First-principles data

formula  symmetry  system  method  remark  V/N [Å³/atom]  lab value
MoP2  C2/m, #12  +1.5% biaxial strain in the (001) plane  PET-OMAD-S (machine-learned potential)  -  14.6  -
HfZrNbGeO8  I-4, #82  -  PBEsol  -  10.6  -
MgSnN2  P3m1, #156  at 12 GPa  PET-OMAD-S (machine-learned potential)  -  12.9  -
Al3Ge2  P4/mbm, #127  -  PBE  doubtful: it relaxed to a cell whose proportions differ from the given one's by over 8%  18.3  -
Ba3SrTa2O9  P-3m1, #164  +1% biaxial strain in the (11-20) plane  AM05  -  15.8  unstrained Ba3SrTa2O9 (P63/mmc): volume 16.34 Å³/atom (diffraction)
scheelite-type BaWO4  I41/a  -  PET-OMAD-S (machine-learned potential)  -  16.5  -
KLiTa2O6  R3, #146  at 3 GPa  SevenNet-l3i5+D3(BJ) (machine-learned potential)  -  12.0  -
MgZnSi2O6  R3, #146  -1.2% uniaxial strain along [11-20]  PBEsol  -  8.9  -
Mo2STe3  P-3m1, #164  -  rev-vdW-DF2  -  23.3  -
Ba2PVO6  P4/mmm  -  PBE  -  12.3  -
Pb4SSeTe2  C2/m, #12  -0.75% uniaxial strain along [100]  LDA  -  29.2  -
RuCuAl  I4mm  -  PET-OMat-S (machine-learned potential)  -  13.2  -
In3PAs2  I-4m2, #119  -  PET-OMAD-S (machine-learned potential)  -  27.3  -
ZnSe  -  -  PBE+D4  -  22.7  volume 22.76 Å³/atom (diffraction)
Ba2In2O5  Ima2, #46  -2% uniaxial strain along [100]  PET-OMat-S (machine-learned potential)  -  17.6  unstrained Ba2In2O5 (Ima2): volume 16.97 Å³/atom (diffraction)
Na2BaNBr  P4/mmm  +2% biaxial strain in the (110) plane  MACE-MPA-0 (machine-learned potential)  -  27.3  -